First-principles data

Compound & Space group & System & measured & Method & Result \\
\hline
half-Heusler TiCoSb & F-43m & - & a = 5.872 Å (MgAgAs type (half-Heusler)) & PBEsol & lattice constant a 5.817 Å; density 7.711 g/cm³; mean distance to the nearest neighbour 2.519 Å; shortest distance from Co to its first shell of neighbours 2.519 Å; longest distance from Co to its first shell of neighbours 2.519 Å \\
wurtzite boron phosphide & P6_3mc & at 8 gigapascals & BP (sphalerite, F-43m) at ambient pressure: density = 2.97 g/cm³ (theoretical (X-ray) density) & PBEsol & lattice constant a 3.133 Å; lattice constant c 5.201 Å; density 3.138 g/cm³; mean distance to the nearest neighbour 1.924 Å; shortest distance from P to its first shell of neighbours 1.924 Å; longest distance from P to its first shell of neighbours 1.944 Å \\
MoSi2-type Hf2Cu & I4/mmm & - & a = 3.164, c = 11.153 Å (C11b) & PBEsol & lattice constant a 3.137 Å; lattice constant c 10.98 Å; density 12.92 g/cm³; mean distance to the nearest neighbour 2.802 Å \\
Cu & Fm-3m & at 4 GPa & Cu (Fm-3m) at ambient pressure: density = 8900 kg/m³, or 8.9 g/cm³ (300 K); Cu (fcc, Fm-3m) at ambient pressure: a = 3.61 Å (298 K) & PBEsol & lattice constant a 3.536 Å; density 9.545 g/cm³; mean distance to the nearest neighbour 2.500 Å; shortest distance from Cu to its first shell of neighbours 2.500 Å; longest distance from Cu to its first shell of neighbours 2.500 Å; change in volume -2.220 % \\
CsCl-type AuZn & - & - & a = 3.12 Å (B2) & PBEsol & lattice constant a 3.129 Å; density 14.23 g/cm³; mean distance to the nearest neighbour 2.709 Å; shortest distance from Au to its first shell of neighbours 2.709 Å; longest distance from Au to its first shell of neighbours 2.709 Å \\
Mo & Im-3m & +1% uniaxial strain along [111] & unstrained Mo (Im-3m): a = 3.147 Å (powder, 298 K, X-ray diffraction), density = 10.22 g/cm³ (at STP) & PBEsol & lattice constant a 3.133 Å; density 10.37 g/cm³; mean distance to the nearest neighbour 2.705 Å; shortest distance from Mo to its first shell of neighbours 2.705 Å; longest distance from Mo to its first shell of neighbours 2.737 Å; mean transverse strain -0.324 % \\
akimotoite (magnesium metasilicate) & R-3 & at 3 gigapascals & MgSiO3 (ilmenite type, R-3) at ambient pressure: a = 4.728, c = 13.559 Å; MgSiO3 (ilmenite, R-3) at ambient pressure: density = 3.81 g/cm³ & PBEsol & lattice constant a 4.729 Å; lattice constant c 13.49 Å; density 3.829 g/cm³; mean distance to the nearest neighbour 1.810 Å; shortest distance from Mg to its first shell of neighbours 1.985 Å; longest distance from Mg to its first shell of neighbours 2.157 Å \\
D022 TaAl3 & I4/mmm & - & a = 3.84 Å (tI8), density = 7.02 g/cm³ (298 K) & PBEsol & lattice constant a 3.829 Å; lattice constant c 8.503 Å; density 6.978 g/cm³; mean distance to the nearest neighbour 2.707 Å; shortest distance from Al to its first shell of neighbours 2.707 Å; longest distance from Al to its first shell of neighbours 2.861 Å \\
NaNCO & R3m & at 8 GPa & NaNCO (F5_1 type, R3m) at ambient pressure: density = 1.937 g/cm³; NaNCO (R3m) at ambient pressure: a = 3.576, c = 15.1 Å & r2SCAN & lattice constant a 3.261 Å; lattice constant c 15.01 Å; density 2.342 g/cm³; mean distance to the nearest neighbour 1.464 Å; shortest distance from N to its first shell of neighbours 1.177 Å; longest distance from N to its first shell of neighbours 1.177 Å \\
beta-mercuric sulfide & - & - & a = 5.85 Å (cF8), density = 7.7 g/cm³ (black, cubic, 298 K) & PBEsol & lattice constant a 5.889 Å; density 7.566 g/cm³; mean distance to the nearest neighbour 2.550 Å; mean distance from S to its 4 nearest neighbours 2.550 Å \\
alpha-ThSi2-type LaSi2 & I41/amd & - & a = 4.31, c = 13.8 Å (β, α-ThSi2 type), density = 5 g/cm³ (tetragonal, ThSi2 type) & PBEsol & lattice constant a 4.278 Å; lattice constant c 13.79 Å; density 5.135 g/cm³; mean distance to the nearest neighbour 2.604 Å \\
AgIn & P-6m2 & - & - & PBEsol & lattice constant a 3.184 Å; lattice constant c 4.535 Å; density 9.286 g/cm³; mean distance to the nearest neighbour 2.919 Å \\
SiGe & P-3m1 & - & - & PBEsol & lattice constant a 3.905 Å; lattice constant c 6.446 Å; density 3.929 g/cm³; mean distance to the nearest neighbour 2.393 Å \\
B3 aluminum arsenide & - & - & a = 5.66 Å (298 K), density = 3.76 g/cm³ (zincblende) & PBEsol & lattice constant a 5.679 Å; density 3.695 g/cm³; mean distance to the nearest neighbour 2.459 Å; shortest distance from As to its first shell of neighbours 2.459 Å; longest distance from As to its first shell of neighbours 2.459 Å \\
2H-silicon carbide & - & - & a = 3.082, c = 5.039 Å (α, hexagonal), density = 3.2 g/cm³ (2H wurtzite, single crystal, X-ray density, X-ray diffraction) & r2SCAN & lattice constant a 3.074 Å; lattice constant c 5.047 Å; density 3.223 g/cm³; mean distance to the nearest neighbour 1.882 Å; shortest distance from Si to another atom 1.882 Å \\
VNbCN & R3m & - & - & PBEsol & lattice constant a 3.031 Å; lattice constant c 14.76 Å; density 7.210 g/cm³; mean distance to the nearest neighbour 2.098 Å \\
hexagonal molybdenum phosphide & - & -0.5% [11-20] uniaxial strain & unstrained MoP (P-6m2): density = 7.34 g/cm³; unstrained MoP (WC type, P-6m2): a = 3.223, c = 3.191 Å & PBEsol & lattice constant a 3.207 Å; lattice constant c 3.175 Å; density 7.477 g/cm³; mean distance to the nearest neighbour 2.436 Å; shortest distance from Mo to its first shell of neighbours 2.436 Å; longest distance from Mo to its first shell of neighbours 2.438 Å \\
RuSe2 (ruthenium diselenide) & Pa-3 & at 4.5 gigapascals & RuSe2 (C2 (pyrite type), Pa-3) at ambient pressure: a = 5.92 Å; RuSe2 (pyrite, Pa-3) at ambient pressure: density = 8.25 g/cm³ & PBEsol & lattice constant a 5.868 Å; density 8.515 g/cm³; mean distance to the nearest neighbour 2.439 Å; shortest distance from Ru to its first shell of neighbours 2.439 Å; longest distance from Ru to its first shell of neighbours 2.439 Å; change in volume -2.574 % \\
CsCl-type RhIn & Pm-3m & - & a = 3.196 Å (diffraction) & PBEsol & lattice constant a 3.185 Å; density 11.19 g/cm³; mean distance to the nearest neighbour 2.759 Å \\
BeTe & F-43m & +1% uniaxial strain along [111] & unstrained BeTe (F-43m): density = 5.09 g/cm³; unstrained BeTe (zincblende, F-43m): a = 5.6 Å & PBEsol & lattice constant a 5.620 Å; density 5.113 g/cm³; mean distance to the nearest neighbour 2.430 Å; shortest distance from Te to its first shell of neighbours 2.430 Å; longest distance from Te to its first shell of neighbours 2.443 Å; mean transverse strain -0.169 % \\
NaCl-type rubidium bromide & - & at 1.5 gigapascals & RbBr (Fm-3m) at ambient pressure: density = 3.36 g/cm³; RbBr (fcc, Fm-3m) at ambient pressure: a = 6.889 Å (298 K) & PBEsol & lattice constant a 6.654 Å; density 3.729 g/cm³; mean distance to the nearest neighbour 3.327 Å; shortest distance from Br to its first shell of neighbours 3.327 Å; longest distance from Br to its first shell of neighbours 3.327 Å; change in volume -8.251 % \\
Rh & Fm-3m & - & a = 3.803 Å (fcc), density = 12.44 g/cm³ (298 K) & PBEsol & lattice constant a 3.780 Å; density 12.66 g/cm³; mean distance to the nearest neighbour 2.673 Å; mean distance from Rh to its 12 nearest neighbours 2.673 Å \\
B3As2Sb & P3m1 & - & - & PBEsol & lattice constant a 3.485 Å; lattice constant c 8.547 Å; density 5.614 g/cm³; mean distance to the nearest neighbour 2.088 Å \\
KLaS2 & R-3m & +1.5% biaxial strain in the (0001) plane & unstrained KLaS2 (R-3m): a = 4.265, c = 21.929 Å (300 K, diffraction) & PBEsol & lattice constant a 4.305 Å; lattice constant c 21.43 Å; density 3.507 g/cm³; mean distance to the nearest neighbour 2.982 Å; shortest distance from K to its first shell of neighbours 3.248 Å; longest distance from K to its first shell of neighbours 3.248 Å \\